DFT results

crystal; space group; system; functional; calculated bandgap [eV]; experiment
Sn2PbTeO4Br2; Amm2; -; rVV10; 1.3; -
Cu3BiSe4; Pmn21; -; r2SCAN+D3(BJ)+SOC; 0.0; -
Hf2CN(001) surface; I41/amd; 9.1 Å slab; r2SCAN+D3(BJ)-ATM; 0.0; -
Mg5LaAg4; P4/mmm; -; DFT-PBEsol; 0.0; -
ordered In0.8Ga0.2P0.8As0.2; Imm2; -; HSEsol; 1.2; -
ordered In0.75Ga0.25As(11-20) surface; P3m1; 10.5 Å slab; DFT-r2SCAN; 1.2; bulk In0.75Ga0.25As (alloy, F-43m): band gap 0.57 eV (12 K, band-to-band photoluminescence peak)
ZrTi2Se6; C2/m; -; DFT (LDA); 0.0; -
ordered Mg0.5Zn0.5O(100) surface; Pmmn; 7.5 Å slab; DFT-HSE06; 2.1; Mg0.5Zn0.5O (alloy): band gap 4.5 eV (film)
Ba2BiNbO6; C2/m; -; HISS; 3.6; Ba2BiNbO6 (double perovskite, R-3): band gap 2.8 eV (film, 300 K, UV-vis-NIR absorption)
YHfSb(100) surface; P4/nmm; 8.5 Å slab; DFT-HSE06; 0.0; -
BiTeSeCl4; P-1; -; r2SCAN+D3(BJ); 1.4; -
Sc2Au3Ag; -; (110)-oriented slab, ~12 Å thick; DFT-PBEsol; 0.0; -
Hf2CSn(11-20) surface; R3m; 6.6 Å slab; DFT-r2SCAN; 0.0; -
VAl5(10-10) surface; P6322; 4.2 Å slab; r2SCAN+D3(BJ); 0.0; -
GaAlBAs3; Imm2; -; DFT-HSE06; 1.4; -
paraelectric barium aluminate; -; -; SOGGA11; 5.1; BaAl2O4 (P63): optical gap 6.5 eV (roughly, at 10 K, by ultraviolet excitation spectroscopy, on a powder)